First-principles data

compound & space group & system & functional & remark & result & measured \\
\hline
ordered SnS$_{0.5}$Se$_{0.5}$ & Pmn2$_1$ & +3% (010) biaxial strain & HSE06 & - & theoretical bandgap energy 1.4 eV & - \\
Al4Se3S & P3m1 & - & r2SCAN+D4 & - & ΔH$_f$ -0.9 eV per atom & - \\
HfTi3O8 & C222 & +2.25% uniaxial strain along [100] & LDA & - & electron effective mass 0.60 m₀ & - \\
Al2ScInN4 & P2/m & +0.8% uniaxial strain along [001] & SevenNet-l3i5+D3(BJ) (machine-learned potential) & - & cell volume per atom 10 Å3/atom & - \\
barium manganese arsenide & I4/mmm & (001) biaxial strain, ε$_∥$ = +1%, ε$_⊥$ = 0 & PBEsol & - & average nearest-neighbour interatomic distance 2.652 Å; shortest Mn nearest-neighbour distance 2.461 Å; distance from manganese to the furthest atom in its first coordination sphere 2.461 Å & - \\
Rh & Fm-3m & - & PBEsol & - & mass per unit volume 12.66 g/cm³; average nearest-neighbour interatomic distance 2.672 Å; a-axis length 3.779 Å; mean distance d$_{avg}$ of the 12 nearest atoms from the Rh site 2.672 Å & density = 12.41 g/cm³ (wrought metal), a = 3.803 Å (fcc) \\
VNbSe$_4$ & P$\bar{6}$m2 & +0.8% (0001) biaxial strain & vdW-DF-cx & - & total magnetic moment per atom 0.1 μ_B/atom & - \\
ordered Hf$_{0.5}$Zr$_{0.5}$TaSi$_2$ & Pmm2 & - & PBE & - & cell volume per atom 17 Å3/atom & - \\
Si$_8$C$_5$Ge$_3$ & Cm & - & PBEsol & - & ΔH$_f$ 0.2 eV per atom & - \\
YAlS$_3$ & Imma & - & PBEsol & - & electron effective mass 0.82 m₀ & - \\
Nb2S5 & I4/mmm & at 7.5 GPa & PBEsol & - & DOS within ~0.2 eV of E$_F$ 0.375 states/eV per atom & - \\
TiVSi4 & Amm2 & - & TPSS & doubtful: it includes the strain energy of another functional's geometry & ΔH$_f$ -0.5 eV per atom & - \\
Sn$_3$P$_2$ & Pn$\bar{3}$m & - & MACE-MPA-0 (machine-learned potential) & - & cell volume per atom 28 Å3/atom & - \\
NbW$_3$GeSi$_7$ & #8 & - & PET-OMat-S (machine-learned potential) & - & compression modulus 196 GPa & - \\
Pb$_2$SbBr & P4/mmm & lattice parameters set to Pb$_2$SbCl values & PBE & - & average nearest-neighbour interatomic distance 3.129 Å; mean distance d$_{avg}$ of the 6 nearest atoms from the Br site 3.192 Å & - \\
Sr$_2$Tl$_2$NP & Pmmm & at 2 gigapascals & PET-OMat-S (machine-learned potential) & - & cell volume per atom 27 Å3/atom & - \\